Simulation summary

crystal; space group; system; theory; remark; result; measured
Li2CdTe2; P21/m; at 1.5 GPa; r2SCAN meta-GGA; -; "unit-cell edge length a 4.457 Å; lattice parameter b 4.451 Å; cell parameter along the c axis 12.88 Å; crystallographic density D_x 4.962 g cm⁻³; avg. NN distance r_NN 2.789 Å; d_min(Te–first shell) 2.746 Å"; -
C6H16ClN; P31c; at 1 GPa; r2SCAN+D3(BJ); -; "unit-cell edge length a 8.000 Å; cell parameter along the c axis 6.754 Å; crystallographic density D_x 1.221 g cm⁻³; avg. NN distance r_NN 1.124 Å; d_min(Cl–first shell) 1.993 Å; maximum distance from Cl to its first-shell neighbors 1.993 Å"; C6H16ClN (P31c) at ambient pressure: a = 8.254, c = 6.996 Å (120 K, diffraction)
PbSn2S3; P-3m1; -1.5% uniaxial strain along [1-100]; r2SCAN meta-GGA; -; "unit-cell edge length a 4.106 Å; cell parameter along the c axis 10.22 Å; crystallographic density D_x 5.963 g cm⁻³; avg. NN distance r_NN 2.908 Å; d_min(S–first shell) 2.894 Å; maximum distance from S to its first-shell neighbors 2.976 Å"; -
BiSb3S2Se2Te2; Pm; -2.4% uniaxial strain along [100]; HSE06+D3; -; "unit-cell edge length a 6.890 Å; lattice parameter b 4.090 Å; cell parameter along the c axis 10.50 Å; crystallographic density D_x 6.090 g cm⁻³; avg. NN distance r_NN 2.765 Å; d_min(Se–first shell) 2.939 Å"; -
Al7P6Sb; Cm; at 1 GPa; r2SCAN meta-GGA; -; "unit-cell edge length a 13.00 Å; lattice parameter b 3.924 Å; cell parameter along the c axis 11.76 Å; crystallographic density D_x 2.761 g cm⁻³; avg. NN distance r_NN 2.378 Å; d_min(Sb–first shell) 2.577 Å"; -
CdHg2S2Se; Cmc21; at 1.5 GPa; HSE06 hybrid DFT; -; "unit-cell edge length a 12.63 Å; lattice parameter b 7.289 Å; cell parameter along the c axis 6.874 Å; crystallographic density D_x 6.894 g cm⁻³; avg. NN distance r_NN 2.555 Å; d_min(Se–first shell) 2.638 Å"; -
SrCd6ZnAg3; Amm2; at 6 GPa; r2SCAN meta-GGA; -; "unit-cell edge length a 4.455 Å; lattice parameter b 7.740 Å; cell parameter along the c axis 12.97 Å; crystallographic density D_x 8.547 g cm⁻³; avg. NN distance r_NN 2.741 Å; d_min(Cd–first shell) 2.648 Å"; -
C26H12F2N2O4; P21/c; -; HSE06+D3; doubtful: two programs disagree under rVV10; "unit-cell edge length a 15.88 Å; cell parameter along the c axis 7.125 Å"; a = 16.538, b = 8.393, c = 7.205 Å (single crystal, 295 K, single-crystal X-ray diffraction, on the paper's own axes)
BaNi3; R-3m; -1.5% biaxial strain in the (0001) plane; r2SCAN meta-GGA; -; "unit-cell edge length a 4.025 Å; cell parameter along the c axis 16.01 Å; crystallographic density D_x 6.951 g cm⁻³; avg. NN distance r_NN 2.480 Å; d_min(Ni–first shell) 2.336 Å; maximum distance from Ni to its first-shell neighbors 2.374 Å"; -
LiLa2FeO6; R-3; -; HSE06 hybrid DFT; not the ground state; "unit-cell edge length a 5.448 Å; cell parameter along the c axis 13.05 Å; crystallographic density D_x 6.483 g cm⁻³; avg. NN distance r_NN 1.974 Å; d_min(O–first shell) 1.831 Å; maximum distance from O to its first-shell neighbors 2.035 Å"; -
Ge2N2O; Cmc21; -; HSE06 hybrid DFT; -; "unit-cell edge length a 9.351 Å; lattice parameter b 5.784 Å; cell parameter along the c axis 5.127 Å; crystallographic density D_x 4.533 g cm⁻³; avg. NN distance r_NN 1.778 Å; d_min(O–first shell) 1.751 Å"; a = 9.312, b = 5.755, c = 5.105 Å (time-of-flight neutron diffraction, on the paper's own axes)
HfAuAg; I4mm; -; GGA-PBEsol; -; "unit-cell edge length a 3.510 Å; cell parameter along the c axis 8.726 Å; crystallographic density D_x 14.93 g cm⁻³; avg. NN distance r_NN 2.856 Å"; -